Simulation summary

r2SCAN+rVV10 gives the (10-3) surface plane of Be7HgTe10Zn2 (space group #5) a γ_surf of 0.5 J/m².
phonons alone in r2SCAN, at 300 K predicts that B5CMg3 (space group #189) has an electron MFP at 300 K (r²SCAN, incl. SOC correction if any) of 35.6 nm and a phonon contribution to the electrical resistivity at 300 K of 5.48 uOhm cm.
HSE06 hybrid DFT gives BaBi2O6 (space group P-31m) a calculated lowest direct bandgap of 2.88 eV and a calculated Eg (with SOC) of 2.87 eV. In the lab, BaBi2O6 (P-31m) shows an optical gap of 1.93 eV (diffuse reflectance).
HSE06 hybrid DFT gives BCa2ClN2 (space group #166) a calculated band gap Eg of 4.2 eV. As measured, BCa2ClN2 (Pnma) has a band gap of 3.99 eV (powder, diffuse reflectance).
HSE06+D3 gives ordered W0.5Mo0.5SeS (space group #187) a net magnetic moment μ of 0.0 μ_B/atom.
Boltzmann equation in r2SCAN+rVV10 predicts that ordered Zr0.5Ti0.5S3 (space group #6) has a proportion of κL due to wave-like phonon tunnelling at 300 K (Boltzmann equation, r2SCAN) of 2.89 %, a ratio of the largest to the smallest principal lattice thermal conductivity at 300 K in r2SCAN with van der Waals interactions of 7.8, a lowest principal lattice thermal conductivity at 300 K from the phonon Boltzmann equation with r2SCAN force constants of 1.43 W m-1 K-1, a mode-averaged phonon linewidth normalized by frequency at 300 K in r2SCAN with van der Waals corrections of 2.7 % and an orientation-averaged phonon thermal conductivity at 300 K from r²SCAN Boltzmann transport calculations of 6.38 W m-1 K-1.
r2SCAN meta-GGA predicts that Ti5Ga2C3 (space group R-3m) has a net magnetic moment μ of 0.0 μ_B/atom.
AMSET without the carriers' screening of phonons (r2SCAN's bands fitted to HSE06's, with spin-orbit coupling) predicts that Au3Bi4La3 (space group #220) (temperature: 300, bands: hse06, carriers: holes, doping: 19) has a hole mobility at 300 K (AMSET) of 121 cm² V⁻¹ s⁻¹, an AMSET-calculated p-type mobility at 300 K along the axis with the second-highest mobility of 121 cm² V⁻¹ s⁻¹, a fraction of hole scattering due to polar phonons in the pure crystal at 300 K of 94 %, a Fröhlich scattering rate for holes in the pristine material at 300 K of 13.5 per ps, a hole mobility at p = 10¹⁹ cm⁻³ and 300 K (AMSET) of 87 cm² V⁻¹ s⁻¹ and an AMSET electrical conductivity at 300 K for a hole concentration of 10¹⁹ cm⁻³ of 140 S/cm.
Boltzmann equation in r2SCAN+U predicts that Mn2InO5 (space group Pbam) has an off-diagonal share of the phonon thermal conductivity at 300 K in an r2SCAN+U BTE calculation of 9.02 % and a mean phonon Γ/ω at 300 K (r2SCAN+U BTE) of 1.70 %.
r2SCAN meta-GGA predicts that AgInO8Se2 (space group #12) has a formation energy from the elements of -0.9 eV per atom.
r2SCAN+rVV10 gives Ba2OSe (space group #59) an elastic shear modulus of 17 GPa and an elastic modulus (E) of 45 GPa.
r2SCAN+rVV10 predicts that LaLuTe2 (space group #166) has a formation energy from the elements of -1.6 eV per atom.
r2SCAN+U gives BaCu11O8Y (space group #17) a net magnetic moment μ of 0.0 μ_B/atom.
phonons alone in r2SCAN, at 300 K gives Al3Be17Co4 (space group #115) an electron MFP at 300 K (r²SCAN, incl. SOC correction if any) of 12.3 nm and a phonon contribution to the electrical resistivity at 300 K of 27.62 uOhm cm.
PBE0 predicts that F21Hf3LuZn3 (space group #36) has a calculated band gap Eg of 9.1 eV.
r2SCAN meta-GGA gives ordered Sn0.75Ge0.25O2 (space group #71) a percentage of the positive CTE contribution offset by negative-Grüneisen modes at 300 K (r2SCAN) of 4 % and an αV/3 at 300 K (r2SCAN, full QHA) of 4.6 ppm/K.
r2SCAN+rVV10 predicts that MgGa2Si2As4 (space group C2/m) has a net magnetic moment μ of 0.0 μ_B/atom.
r2SCAN meta-GGA gives Cd2MgO8V2 (space group #14) a density of 4.38 g cm⁻³, an E_hull (compound itself excluded from the hull) of 43 meV/atom and a cohesive energy Ec of 5.02 eV per atom.
an independent-particle absorption spectrum with spin-orbit coupling (r2SCAN, with G0W0's shift) gives Rb4Au3Br (space group Im-3m) (gap: G0W0, wavelength: 589, thickness: 500) a calculated absorption onset offset E_onset − Eg including SOC of 0.04 eV, a n(589 nm) with SOC of 2.24 and an optical birefringence at λ = 589 nm with spin-orbit interaction of 0.000.
r2SCAN's bands fitted to HSE06's (with spin-orbit coupling) predicts that NaCl-type MgTe (temperature: 600, bands: hse06, carriers: electrons, doping: 19) has a bandgap of the input band structure (HSE06 with SOC) of 0.77 eV.
HSE06 hybrid DFT gives Br2CdSb2 (space group #166) a calculated band gap Eg of 1.3 eV.
r2SCAN with the coupling to phonons gives C3TiV2 (space group #12) (spin-orbit: if heavy) a Sommerfeld coefficient γ (r2SCAN, SOC-corrected where applicable) of 10.96 mJ/(mol K²).
r2SCAN meta-GGA predicts that Be2SiC2 (space group P-4m2) has a TD-DFT optical penetration depth δp at λ = 30.4 nm of 54.7 nm, a TD-DFT optical penetration depth δp at λ = 58.4 nm of 9.0 nm, a reflectance at a wavelength of 30.4 nm from time-dependent density functional theory of 0.96 % and a reflectance at a wavelength of 58.4 nm from time-dependent density functional theory of 41.5 %.
r2SCAN meta-GGA predicts that RbPt6Cd6 (space group Immm) has a formation energy from the elements of -0.4 eV per atom.